Q: What does r2SCAN give for NiCu<sub>6</sub> (100) (space group C2/m) (t<sub>film</sub> = 8.4 Å)?
A: The E<sub>vac</sub> − E<sub>F</sub> is 4.55 eV.

Q: What does AM05 give for the (11-20) surface of InGa2AlAs4 (space group R3m) (8.3 Å film) (remark: doubtful: it includes the strain energy of another functional's geometry)?
A: The γ<sub>surf</sub> is 0.58 J/m^2.

Q: What does MACE-MPA-0 (machine-learned potential) give for LaNd<sub>3</sub>Zr<sub>4</sub>O<sub>14</sub> (space group R-3m)?
A: The Voigt–Reuss–Hill shear modulus is 84.99 GPa, the Hill-averaged Young's modulus is 217.8 GPa, the Γ-point frequency of the computational cell's topmost phonon branch is 718.0 1/cm, the energy of mixing ΔE<sub>mix</sub> (reference states: Nd<sub>2</sub>Zr<sub>2</sub>O<sub>7</sub> and La<sub>2</sub>Zr<sub>2</sub>O<sub>7</sub>, both in space group Fd-3m) is 0.168 meV atom⁻¹, the Poisson's ratio (Voigt–Reuss–Hill average) is 0.281 and the longitudinal sound speed in the polycrystalline material is 6.771 km/s.

Task: estimate the WC result for a neutral vacancy on the Mn sublattice in NaMnO<sub>2</sub> (space group P-1) (32-site supercell).
Answer: net spin magnetization integrated over the cell 5 Bohr magnetons and largest single-site spin moment (m<sub>max</sub>) 3.382 Bohr magnetons

Q: What does PBE+D3 give for diaspore (HAlO2) (space group Pnma) (remark: doubtful: it includes the strain energy of another functional's geometry)?
A: The formation energy from the elements is -2.33 eV atom⁻¹.
Experimentally, it has a formation enthalpy of -1000 kJ/mol (evaluated fit to measured solubilities and phase equilibria).

Task: estimate the PBE result for RbHgF<sub>3</sub> (space group Pm-3m).
Answer: longitudinal sound speed in the polycrystalline material 3.477 km/s, v<sub>t</sub> (polycrystal) 1.590 km/s and elastic Debye temperature θ<sub>D</sub> 197.2 K

Q: What does r²SCAN+D3(BJ) give for an isolated sheet of Hf<sub>2</sub>ZrS<sub>2</sub>Se<sub>4</sub> (space group Cm) (layer count 2) (remark: doubtful)?
A: The valence band maximum below the vacuum level is 6.04 eV.

Task: estimate the PBEsol result for AuCuSn<sub>2</sub> (10-10) (space group P-3m1) (t<sub>film</sub> = 11.0 Å).
Answer: E<sub>vac</sub> − E<sub>F</sub> 4.41 eV

Task: estimate the r2SCAN result for Sb substituting for Ge in SnGeS<sub>4</sub> (space group I4<sub>1</sub>/a) (1 out of 10) (remark: doubtful).
Answer: net spin magnetization integrated over the cell 1 Bohr magnetons

Q: What does PET-OMat-S+D3(BJ) (machine-learned potential) give for Pt<sub>4</sub>SeS<sub>7</sub> (space group P3m1)?
A: The bulk modulus B<sub>0</sub> is 63 GPa.

Q: What does PBEsol give for Li<sub>4</sub>InVO<sub>6</sub> (space group Cm)?
A: The average distance from Li to its 4 nearest neighbors is 2.009 angstrom.

Task: estimate the r²SCAN+SOC result for TiMo (010) (space group Cmmm) (t<sub>film</sub> = 11.7 Å).
Answer: average DOS within approximately ±0.2 eV of the Fermi level 1.109 states/eV per atom

Task: estimate the PBEsol result for a substitutional Zn impurity in Sc (space group Fm-3m) (1 out of 27) (remark: doubtful: the k-mesh, or the interpolation on it, may be too coarse).
Answer: average DOS within approximately ±0.4 eV of the Fermi level 1.754 states/eV per atom

Task: estimate the PBE result for a neutral Ni antisite on the B site in LaNi<sub>2</sub>B<sub>2</sub>C (space group I4/mmm) (30-atom supercell, referenced to the pure elements) (remark: doubtful: it includes the strain energy of another functional's geometry).
Answer: energy of formation 2.14 eV

Q: What does PBEsol give for HgAs<sub>2</sub>O<sub>6</sub> (11-20) (space group P-31m) (t<sub>film</sub> = 7.4 Å)?
A: The valence band maximum below the vacuum level is 6.97 eV.

Task: estimate the PBE result for TiBe (space group Imma).
Answer: ρ<sub>calc</sub> 3.718 g/cm3, avg. NN distance r<sub>NN</sub> 2.332 angstrom, unit-cell edge length a 2.880 angstrom, b 4.119 angstrom, unit-cell parameter c 8.566 angstrom and average distance from Be to its 12 nearest neighbors 2.611 angstrom